Computed values

Q: What does HSEsol give for Al1 B1 N2 [P3m1]?
A: The calculated widest gap in the density of states around E_F is 4.792 eV and the calculated E_gap (HOMO-LUMO) is 4.792 eV.

Task: estimate the GGA-PBEsol result for hexagonal Gd2O3 [P-3m1].
Answer: calculated widest gap in the density of states around E_F 2.978 eV and calculated E_gap (HOMO-LUMO) 2.978 eV
When Gd2O3 (Ia-3) is measured, the band gap is 5.2 eV.

Q: What does GGA-PBEsol give for a neutral O vacancy (next to 2 Zr) in Ba2ZrSnO6 [P4/mmm] (30-atom cell) (remark: doubtful: the moment doesn't fit the electron count, so bands are partly filled on this k-mesh)?
A: The calculated widest gap in the density of states around E_F is 2.115 eV and the calculated E_gap (HOMO-LUMO) is 0.000 eV.
Experiment gives undoped BaZr0.5Sn0.5O3 (alloy, Pm-3m) a band gap of 4.2 eV (UV-vis diffuse reflectance at room temperature).

Task: estimate the DFT-LDA result for the point defect Sn(Al) (site 1 of 5) in Al5 Ga1 Sb6 [P3m1] (1 out of 15).
Answer: calculated widest gap in the density of states around E_F 0.532 eV and calculated E_gap (HOMO-LUMO) 0.000 eV

Task: estimate the GGA-PBEsol result for GaAlN2 [P3m1].
Answer: calculated widest gap in the density of states around E_F 2.633 eV and calculated E_gap (HOMO-LUMO) 2.633 eV

Task: estimate the DFT-LDA result for YOCl [P4/nmm] (under -1.5% of biaxial strain in the (001) plane).
Answer: calculated widest gap in the density of states around E_F 5.025 eV and calculated E_gap (HOMO-LUMO) 5.025 eV

Task: estimate the HSE06@PBE result for In2GaAlO6 [P-6m2].
Answer: calculated widest gap in the density of states around E_F 3.471 eV and calculated E_gap (HOMO-LUMO) 3.471 eV

Task: estimate the r2SCAN meta-GGA result for Ge3Si [P-6m2].
Answer: calculated widest gap in the density of states around E_F 0.391 eV and calculated E_gap (HOMO-LUMO) 0.391 eV

Task: estimate the HSE06@PBE result for the neutral point defect P(Ga) in Ga1 P1 (32 atoms/cell).
Answer: calculated widest gap in the density of states around E_F 0.990 eV and calculated E_gap (HOMO-LUMO) 0.461 eV
In the lab, undoped Ga1 P1 (zincblende, F-43m) shows a band gap of 2.3 eV (300 K).

Q: What does HSE06 hybrid DFT give for the point defect P(Se) in a sheet of Se1 Te1 W1 (1 out of 12)?
A: The calculated widest gap in the density of states around E_F is 0.890 eV, the calculated E_gap (HOMO-LUMO) is 0.777 eV, the net μ_spin per cell is 1 Bohr magnetons and the largest atomic spin magnetic moment is 0.196 Bohr magnetons.

Q: What does HSE06 hybrid DFT give for Sn substituting for Al (site 2 of 2) in Ga2AlN3 [P3m1] (25% Sn)?
A: The calculated widest gap in the density of states around E_F is 0.977 eV and the calculated E_gap (HOMO-LUMO) is 0.000 eV.
In experiments on Ga2AlN3 (alloy, P63mc), the band gap is 4.09 eV (film, photoluminescence peak).

Q: What does GGA-PBE give for the point defect Ni(Ga) in ordered Al0.25Ga0.75P [P-43m] (1 out of 12) (remark: doubtful: the moment doesn't fit the electron count, so bands are partly filled on this k-mesh)?
A: The calculated widest gap in the density of states around E_F is 0.989 eV and the calculated E_gap (HOMO-LUMO) is 0.000 eV.

Task: estimate the LDA (VWN) result for the point defect Ir(Ru) in Ru1 Sb1 Ta1 [F-43m] (1 out of 8).
Answer: calculated widest gap in the density of states around E_F 0.588 eV and calculated E_gap (HOMO-LUMO) 0.000 eV

Task: estimate the DFT-LDA result for the neutral point defect Li(i) in O2 Si1 [P1] (24 atoms/cell).
Answer: calculated widest gap in the density of states around E_F 5.355 eV and calculated E_gap (HOMO-LUMO) 0.000 eV
In experiments on undoped O2 Si1 (amorphous), the band gap is 8.9 eV (approximate).

Task: estimate the HSE06@PBE result for the point defect N(O) in O4 Si1 Zr1 [I41/amd] (1 out of 24).
Answer: calculated widest gap in the density of states around E_F 3.260 eV, calculated E_gap (HOMO-LUMO) 2.352 eV, net μ_spin per cell 1 Bohr magnetons and largest atomic spin magnetic moment 0.273 Bohr magnetons
When undoped O4 Si1 Zr1 (body-centred tetragonal, I41/amd) is measured, the band gap is 6.5 eV (approximate).

Q: What does DFT-LDA give for a neutral Li interstitial in Sc2GaAlO6 [R3] (40-atom cell)?
A: The calculated widest gap in the density of states around E_F is 4.383 eV and the calculated E_gap (HOMO-LUMO) is 0.000 eV.

Task: estimate the r2SCAN meta-GGA result for Mn1 Ni1 Te4 Zn2 [Pmm2] (biaxially strained by +2% in the (001) plane (tetragonal {001})) (remark: doubtful: the moment doesn't fit the electron count, so bands are partly filled on this k-mesh).
Answer: calculated widest gap in the density of states around E_F 0.625 eV and calculated E_gap (HOMO-LUMO) 0.000 eV

Task: estimate the vdW-DF-C09 result for the neutral point defect Vac(Si) in Ge2 N4 Si1 [I-42d] (28 atoms/cell).
Answer: calculated widest gap in the density of states around E_F 1.723 eV and calculated E_gap (HOMO-LUMO) 0.000 eV

Q: What does GGA-PBE give for the point defect As(Se) (site 3 of 3) in a sheet of ordered In0.5Ga0.5Se0.75Te0.25 (8.33% As-doped)?
A: The calculated widest gap in the density of states around E_F is 1.343 eV and the calculated E_gap (HOMO-LUMO) is 0.000 eV.

Q: What does r2SCAN meta-GGA give for ordered In0.875Ga0.125As [Pm]?
A: The calculated widest gap in the density of states around E_F is 0.239 eV and the calculated E_gap (HOMO-LUMO) is 0.239 eV.

Q: What does HSE06@PBE give for ordered Mg0.5Zn0.5S0.75Se0.25 [P3m1]?
A: The calculated widest gap in the density of states around E_F is 3.040 eV and the calculated E_gap (HOMO-LUMO) is 3.040 eV.

Q: What does HSE06 hybrid DFT give for the point defect S(Br) in a sheet of Br1 Li1 O4 (1 out of 4)?
A: The calculated widest gap in the density of states around E_F is 3.806 eV, the calculated E_gap (HOMO-LUMO) is 1.426 eV, the net μ_spin per cell is 1 Bohr magnetons and the largest atomic spin magnetic moment is 0.229 Bohr magnetons.

Q: What does HSE06 hybrid DFT give for As5 Ga3 In3 P1 [Pmm2]?
A: The calculated widest gap in the density of states around E_F is 0.865 eV and the calculated E_gap (HOMO-LUMO) is 0.865 eV.

Task: estimate the DFT-LDA result for the point defect Ge(P) in B1 P1 S4 [I222] (16.7% Ge-doped).
Answer: calculated widest gap in the density of states around E_F 1.591 eV and calculated E_gap (HOMO-LUMO) 0.000 eV
As measured, undoped B1 P1 S4 (alloy, Ibam) has a band gap of 3.3 eV (UV-vis-NIR spectroscopy).

Q: What does PBE0@PBE give for β-ZrNCl?
A: The calculated widest gap in the density of states around E_F is 3.676 eV and the calculated E_gap (HOMO-LUMO) is 3.676 eV.
When it is measured, the band gap is 2.5 eV.

Task: estimate the PW91 result for a 2D sheet of Ge1 Se1.
Answer: calculated widest gap in the density of states around E_F 0.939 eV and calculated E_gap (HOMO-LUMO) 0.939 eV

Task: estimate the WC result for the point defect Sn(In) (site 1 of 2) in In2 S4 Zn1 [I-4] (10% Sn-doped) (remark: doubtful: the moment doesn't fit the electron count, so bands are partly filled on this k-mesh).
Answer: calculated widest gap in the density of states around E_F 1.065 eV and calculated E_gap (HOMO-LUMO) 0.000 eV
As measured, undoped In2 S4 Zn1 (phase not stated) has a band gap of 2.6 eV (single crystal, photoelectric measurements).

Task: estimate the rSCAN result for the point defect Br(Se) in ordered W0.5Mo0.5S1.5Se0.5 [R3m] (-1.5% biaxial strain in the (0001) plane (indexed on the ordered cell), 1 in 4).
Answer: calculated widest gap in the density of states around E_F 0.658 eV and calculated E_gap (HOMO-LUMO) 0.000 eV

Task: estimate the PW91 result for a neutral Te vacancy (next to 2 Bi and 1 Sb) in a sheet of BiSbSeTe2 (20-atom cell).
Answer: calculated widest gap in the density of states around E_F 0.531 eV and calculated E_gap (HOMO-LUMO) 0.531 eV

Q: What does GGA-PBE give for the point defect Ga(Sn) in F2 Sn1 [P41212] (1 out of 8)?
A: The calculated widest gap in the density of states around E_F is 1.408 eV and the calculated E_gap (HOMO-LUMO) is 0.713 eV.

Task: estimate the PW91 result for the point defect Sn(Ga) (site 2 of 3) in Ga3 N8 Nb3 [Pm] (1 out of 6).
Answer: calculated widest gap in the density of states around E_F 1.490 eV and calculated E_gap (HOMO-LUMO) 0.000 eV

Q: What does DFT-LDA give for As substituting for Se in MoSeTe [P-6m2] (12.5% As)?
A: The calculated widest gap in the density of states around E_F is 0.200 eV and the calculated E_gap (HOMO-LUMO) is 0.000 eV.